| Formula | Space group | System | Method | Remark | Result | expt. |
|---|---|---|---|---|---|---|
| CuGe3Te4 | Cmmm | at 4 GPa | r2SCAN | - | density of states within about 0.2 eV of the Fermi energy 0.353 states/eV per atom | - |
| TiTaVSi6 | P2 | - | PBE | - | density of states within about 0.2 eV of the Fermi energy 0.293 states/eV per atom | - |
| Ni3Pt | Fm-3m | - | r2SCAN | - | density of states within about 0.2 eV of the Fermi energy 1.098 states/eV per atom; average electron speed at the Fermi level 3.260 10⁵ m/s; spin polarization near the Fermi level -71.80 %; maximum site-projected spin moment 0.771 μ_B | - |
| Ni3Cu3Sn2 | Pm | - | WC | - | density of states within about 0.2 eV of the Fermi energy 0.480 states/eV per atom | - |
| PdPtSn2 | Pmn21 | +3% shear strain between [010] and [100] | rSCAN | - | density of states within about 0.2 eV of the Fermi energy 0.233 states/eV per atom | - |
| SnMoSe4 | P3m1 | using the SnMoS4 cell parameters | rSCAN | - | density of states within about 0.2 eV of the Fermi energy 0.166 states/eV per atom | - |
| TaWS2Se2 | - | sheet, +0.8% uniaxial strain in its plane, at right angles to a shortest lattice vector | PBE+SOC | - | density of states within about 0.2 eV of the Fermi energy 0.456 states/eV per atom | - |
| GaVTe4 | P-6m2 | - | vdW-DF-cx | doubtful: the cell's symmetry or starting geometry may have kept it from a lower structure | density of states within about 0.2 eV of the Fermi energy 0.699 states/eV per atom; spin polarization near the Fermi level -7.90 %; maximum site-projected spin moment 0.818 μ_B | - |
| Tl6GaSb | P-6m2 | - | rev-vdW-DF2 | - | density of states within about 0.2 eV of the Fermi energy 0.464 states/eV per atom | - |
| Co | Fm-3m | - | LDA | - | density of states within about 0.2 eV of the Fermi energy 1.228 states/eV per atom; average electron speed at the Fermi level 3.520 10⁵ m/s; spin polarization near the Fermi level -63.40 %; maximum site-projected spin moment 1.572 μ_B | Co (cubic close-packed (fcc), nanocrystalline, Fm-3m): ordered moment = 1.8 μB (film, 21.6 nm, for Co, 300 K, SQUID magnetometry) |
| HfTiSe4 | - | free-standing 2D crystal, ε = +4% along the shortest lattice translation, zero transverse strain | LDA | - | density of states within about 0.2 eV of the Fermi energy 0.113 states/eV per atom; E_strain 12.77 meV atom⁻¹; in-plane uniaxial stress (+ tensile, − compressive) 2.635 N/m | - |
| NbO2 | R-3m | - | r2SCAN+rVV10 | - | density of states within about 0.2 eV of the Fermi energy 0.782 states/eV per atom; average electron speed at the Fermi level 2.900 10⁵ m/s | - |